Simulation summary

When FrTl₂NbS₄ (francium thallium niobium sulfide) [I4̄2m] (uniaxially strained by -1.6% along [110]) is calculated with r2SCANh, the calculated min. direct gap is 3.392 eV. We ran HSE06 hybrid DFT on Zn₅HgO₆ (zinc mercury oxide) [C2/m] and found that its calculated min. direct gap is 1.286 eV. When Sc₂GaN₃ (scandium gallium nitride) [P3̄m1] (biaxially strained by -0.5% in the (0001) plane) is calculated with HSE06 hybrid DFT, the calculated min. direct gap is 3.139 eV. When MgGeN2 [R-3m] is calculated with r2SCANh, the calculated min. direct gap is 4.232 eV. In the lab, MgGeN2 (Pna21) shows a band gap of 4.28 eV (film, optical transmittance). When rock-salt BaO (uniaxially strained by +2.4% along [001]) is calculated with HSE06 hybrid DFT, the calculated min. direct gap is 3.252 eV, the E_strain is 3.335 meV per atom and the applied uniaxial stress (σ > 0 for tension) is 2.020 GPa. When unstrained BaO (NaCl type, Fm-3m) is measured, the smallest direct gap is 3.98 eV (single crystal, 2 K, direct gap at X point). When Y₃Sc₂InN₆ (yttrium scandium indium nitride) [C2/m] (uniaxially strained by +2.4% along [010]) is calculated with TPSSh, the calculated min. direct gap is 1.345 eV. When VIrSi [F-43m] is calculated with MN12-SX, the calculated min. direct gap is 2.012 eV. We ran r2SCAN meta-GGA on Sr₅BaSSe₃Te₂ [Cm] and found that its calculated min. direct gap is 2.352 eV. When MoW₂S₅Se [Cm] is calculated with SCAN+rVV10, the calculated min. direct gap is 1.733 eV. When ZnO2 [Pa-3] (+3% biaxial strain in the (001) plane) is calculated with LDA (VWN), the calculated min. direct gap is 2.260 eV. We ran DD-RSH-CAM on LiBaBSe₃ [C2/m] (at a pressure of 6 GPa) and found that its calculated min. direct gap is 2.492 eV. We ran PBEsol+SOC on Be₂AsP₇ [P1] and found that its calculated min. direct gap is 0.360 eV.